Calculated properties

Bi1 Sb7 (No. 160), neutral antisite Bi on the Sb sublattice (Bi<sub>Sb</sub>) (site 3 of 3), Sb-rich case, periodic cell with 32 atoms by PBE => defect formation energy -0.02 eV
(010) Au1 Pt1 Sn8 surface (No. 21), d<sub>slab</sub> = 17.6 Å by r2SCAN => WF 4.14 eV
Cd3 Mn2 Te5 (No. 8), Bi at the Te position (Bi<sub>Te</sub>) (site 3 of 5), 1 of 15 replaced by revPBE => calculated ε(lowest unoccupied) − ε(highest occupied) 0.000 eV
Al2 As1 B2 N2 P1 (No. 187), Se at the P position (Se<sub>P</sub>), 1 of 4 replaced by SevenNet-0+D3(BJ) (machine-learned potential) => substitution energy E<sub>sub</sub> 0.59 eV
TiSi (Cmmm), Sc substituting for Ti, 1 in 16 by r2SCAN (remark: doubtful) => unit-cell edge length b 4.144 Å
Al4 As1 Sb3 (No. 8) by PBEsol => a-axis length 14.17 Å, unit-cell edge length b 4.280 Å, c-axis length 7.402 Å
S1 Sb2 Te2 (No. 1), neutral antisite Te on the S sublattice (Te<sub>S</sub>) (site 1 of 3), 30-atom supercell by PBE+D3 => calculated widest band gap in the vicinity of the Fermi level 0.217 eV, calculated ε(lowest unoccupied) − ε(highest occupied) 0.217 eV
Cd4 S3 Se1 (No. 25), neutral Cd monovacancy (V<sub>Cd</sub>) (next to 4 S), 32-atom cell, μ<sub>i</sub> = μ<sub>i</sub>(pure element) by r2SCAN+D4 (remark: doubtful: it includes the strain energy of another functional's geometry) => defect formation energy 4.62 eV
Mo1 Si4 Ti3 (No. 47), Nb at the Mo position (Nb<sub>Mo</sub>), at a (010) biaxial strain of -1.5% (ordered structure's axes), site fraction 1/4 by r2SCAN => DOS within ~0.4 eV of E<sub>F</sub> 0.538 states/eV per atom
PtPd (C2/m), (100) surface, 13.7 Å film by PBE => mean nearest-neighbour (NN) spacing 2.767 Å, z<sub>max</sub> − z<sub>min</sub> of the slab's atomic positions 11.48 Å, shortest interatomic contact 2.758 Å
zinc blende GaN by PBEsol => cell volume per atom 11.4 A^3/atom; vs experiment: GaN (P63mc): volume = 11.52 Å³/atom (diffraction)
Ga2 O4 Zn1 (No. 141), In at the Zn position (In<sub>Zn</sub>), 1 of 4 replaced by PBEsol => a-axis length 5.979 Å, c-axis length 8.455 Å, mean distance between the dopant and its 4 nearest neighbours 2.083 Å, ΔV/V (per-atom volumes) 3.782 %
(001) theta-Al<sub>2</sub>O<sub>3</sub> surface (No. 12), d<sub>slab</sub> = 21.9 Å by PBEsol => E<sub>vac</sub> − E<sub>VBM</sub> 6.63 eV
Fe5 Ni4 Pt3 (No. 6) by PBEsol => net magnetic moment μ 1.42 μB/atom
C14 Laves phase TiFe<sub>2</sub> (No. 194), Mn at the Ti position (Mn<sub>Ti</sub>), dopant: Mn, 8.33% by PBEsol => DOS within ~0.4 eV of E<sub>F</sub> 1.303 states/eV per atom, spin polarisation near the Fermi level -9.03 %, net spin magnetisation per cell 19.79 Bohr magnetons, largest single-site spin moment (m<sub>max</sub>) 2.853 Bohr magnetons
HfZrTiN3 (Imm2), (010) surface, 4.4 Å film by PBEsol => surface formation energy 1.62 J/m2